compound & space group & system & experimental value & method & calculated E$_{g}$ [eV] \\
\hline
rhombohedral GeTe & - & - & optical gap 0.5 eV & DD-r2SCANH & 0.68 \\
CuAu3Sb8 & C2/m & - & - & r2SCAN+SOC & 0.00 \\
NaCaAsO$_{4}$ & I$\bar{4}$, no. 82 & - & - & r2SCAN0 & 6.35 \\
CsZnI3 & Cmc21 & at 1.5 GPa & - & HSE & 4.01 \\
CdY2SiO6 & R-3 & - & - & HSE & 5.22 \\
Hg$_{3}$BiClI$_{2}$ & Pm, no. 6 & - & - & SCAN+rVV10 & 0.00 \\
CaInCl$_{3}$ & Cmcm, no. 63 & - & - & r²SCAN & 3.70 \\
γ-Sr$_{2}$GeSe$_{4}$ & - & under biaxial strain of -2.25% in the (001) plane, other dimensions fixed & unstrained Sr2GeSe4 (Ama2): band gap 2.0 eV (optical) & r²SCAN & 2.08 \\